Calculated properties

Within r2SCAN, CuZr2 (space group I4/mcm, tetragonal) is found to have a V/N of 19 Å³ per atom. As measured, CuZr2 (I4/mmm) has a volume of 19.33 Å³/atom (diffraction).
Within r2SCAN, Mg3MoN4 (space group Pmn2_1, orthorhombic) is found to have a V/N of 13 Å³ per atom.
CuMnNiO6Tm (space group R3, rhombohedral) was studied in r2SCAN, where its V/N equals 10 Å³ per atom.
AuNbPt (space group Imm2, orthorhombic) was studied in PBEsol, where its V/N equals 16 Å³ per atom.